Calculations on Ti₂Ta₂Ru [I4/mmm] with PET-OMat-S (machine-learned potential) yield a formation energy of -0.25 eV per atom. With DFT-r2SCAN, we obtain for ScTiNO₂ [I2₁2₁2₁] a formation energy of -2.88 eV per atom. Calculations on Ta₂W [I4/mmm] with DFT-HSE06 yield a formation energy of -0.08 eV per atom. When GeS2 (P21/c) is measured, the formation enthalpy is -125 kJ/mol, or -0.431 eV per atom (at 298 K, by fluorine bomb calorimetry). With r2SCAN+D3(BJ), we obtain for GeS₂ [P6₃/mmc] a formation energy of 0.04 eV per atom. With r2SCAN+rVV10, we obtain for MgYGaSn [Pmmm] a formation energy of -0.54 eV per atom. With DFT-HSE06, we obtain for Sr₃ZrAl₂O₉ [P3̄m1] a formation energy of -2.80 eV per atom. In experiments on CsNO2 (Pm-3m), the formation enthalpy is -369.45 kJ/mol (298.15 K). With DFT-HSE06, we obtain for CsNO₂ [Cm] a formation energy of -0.93 eV per atom. With MS2, we obtain for Cu₂HgSiSe₃S [Cm] (remark: doubtful: it includes the strain energy of another functional's geometry) a formation energy of -0.26 eV per atom. Calculations on ordered Mg₀.₄Zn₀.₆S₀.₂Te₀.₈ [R3m] with PET-OMat-S (machine-learned potential) yield a formation energy of -0.63 eV per atom. Calculations on ZrTi₂Pt₃GeSi₂ [Cm] with DFT-HSE06 yield a formation energy of -1.13 eV per atom. Calculations on Pt5Pb3 [Cmmm] with PET-OMat-S (machine-learned potential) (remark: doubtful: it relaxed to a cell whose proportions differ from the given one's by over 8%) yield a formation energy of 0.05 eV per atom. Calculations on Ta₂MoPt [Fm3̄m] with DFT-r2SCAN yield a formation energy of -0.30 eV per atom. With DFT-r2SCAN, we obtain for YScIrZn [F4̄3m] a formation energy of -0.70 eV per atom. With SOGGA, we obtain for Na2ScO6Br [R-3] a formation energy of -1.29 eV per atom. With DFT-HSE06, we obtain for PdSb₂ [Pnnm] a formation energy of -0.44 eV per atom. Calculations on ordered GeS₀.₂₅Se₀.₇₅ [R3̄m] with rev-vdW-DF2 (remark: doubtful: it includes the strain energy of another functional's geometry) yield a formation energy of -0.26 eV per atom. Calculations on ordered K₀.₅Cs₀.₅AlSi [P4mm] with DFT (LDA) yield a formation energy of -0.14 eV per atom. Calculations on CsRbSn2Br6 [R32] with r2SCAN+D3(BJ)-ATM yield a formation energy of -1.50 eV per atom. Calculations on AgCuHgGeS₄ [I4̄] with DFT (LDA) yield a formation energy of -0.36 eV per atom. Calculations on La₃Tl₂Zn [P3̄m1] with DFT (LDA) (remark: doubtful: it includes the strain energy of another functional's geometry) yield a formation energy of -0.38 eV per atom. Calculations on ordered BSi₁.₅Ge₀.₅P [C2] with RPA@r2SCAN yield a formation energy of -0.17 eV per atom. With DFT-r2SCAN, we obtain for Ti3HfCu2 [P4/mmm] a formation energy of -0.05 eV per atom. With mBEEF, we obtain for ordered Ag₃AuTe₀.₅Se₁.₅ [R3] (remark: doubtful: it includes the strain energy of another functional's geometry) a formation energy of -0.11 eV per atom. With TM, we obtain for HfRuFe4 [F-43m] a formation energy of -0.14 eV per atom.